TlInBr2 (space group Pmma) by r2SCAN => calculated bandgap 1.58 eV
Ag3PSe4 (space group Pmn21) by HSE06 => calculated bandgap 1.42 eV
NaOsO3 (space group R-3c) by r2SCAN => calculated bandgap 0.65 eV [expt.: NaOsO3 (Pnma): band gap = 0.1 eV (extrapolated to 0 K, by optical conductivity)]
ZrGeAs (space group P4/nmm, No. 129) by PBE => calculated bandgap 0.00 eV
Na2H3F5 (space group P2, No. 3) by HSE06 => calculated bandgap 8.15 eV
Mn3Ni3SbAs2 (space group P3m1) by r2SCAN => calculated bandgap 0.00 eV
GaInZnS4 (space group P3m1, No. 156) by HSE06 => calculated bandgap 0.15 eV
TlBaPO4 (space group Pnma) by an optimally tuned hybrid with spin-orbit coupling => calculated bandgap 6.05 eV
Mg11Bi8 (space group P3m1) by PBE => calculated bandgap 0.00 eV
gamma-LiBO2 by DD-r2SCANH => calculated bandgap 11.43 eV [expt.: LiBO2 (P21/c): optical gap = 7.56 eV (vacuum-UV transmission cutoff)]
WSeS (space group R3m) by r2SCANh => calculated bandgap 1.78 eV [expt.: WSeS (R3m): optical gap = 1.77 eV (film, 1 layer, 295 K, micro-photoluminescence peak)]
NbMg2N3 (space group Cmcm, No. 63) by DD-r2SCANH with spin-orbit coupling => calculated bandgap 2.99 eV
ZrCs2F6 (space group P-3m1, No. 164) by r2SCAN0 => calculated bandgap 10.61 eV
Zn2HgF6 (space group Pmn21, No. 31) by HSE06 => calculated bandgap 3.34 eV
CsSbBr6 (space group C2/c, No. 15) by r2SCAN+rVV10 => calculated bandgap 1.35 eV
ZrSe2I2 (space group C2/m, No. 12) by HSE06 => calculated bandgap 1.91 eV
BaPt5Pb3 (space group Cmcm) by r2SCAN => calculated bandgap 0.00 eV
Ga2Ni6Ta3 (space group R-3m, No. 166), without spin polarization by r2SCAN => calculated bandgap 0.00 eV
I5Br2Cl (space group P1, No. 1) by HSE06 => calculated bandgap 1.96 eV
Os2WTa2Zr (space group P4/mmm, No. 123) by r2SCAN => calculated bandgap 0.00 eV
Zn14Au3Na2 (space group R-3m, No. 166) by r2SCAN => calculated bandgap 0.00 eV
GaInCs2F6 (space group Fm-3m, No. 225) by HSE06 => calculated bandgap 4.90 eV
TiCaF6 (space group Fm-3m, No. 225) by HSE06 => calculated bandgap 7.13 eV
ReNiO3 (space group P-31c, No. 163) by r2SCAN+U => calculated bandgap 0.96 eV
NaSbF6 (space group Fm-3m, No. 225) by HSE06 => calculated bandgap 7.71 eV
Ba2Fe2OSe2F2 (space group I4/mmm) by r2SCAN => calculated bandgap 0.82 eV
NbTeBr3 (space group P2/c, No. 13) by HSE06 => calculated bandgap 1.55 eV
AuSrBa2 (space group P63/mmc, No. 194) by r2SCAN => calculated bandgap 0.00 eV
AlBeNi4 (space group P4/mmm, No. 123) by r2SCAN => calculated bandgap 0.00 eV
Cs2KAs (space group P63/mmc) by HSE06 => calculated bandgap 0.67 eV
PdBeF6 (space group P-1, No. 2) by r2SCAN => calculated bandgap 1.66 eV
orthorhombic VBaS3 (space group Cmc21, No. 36) by PBE => calculated bandgap 0.00 eV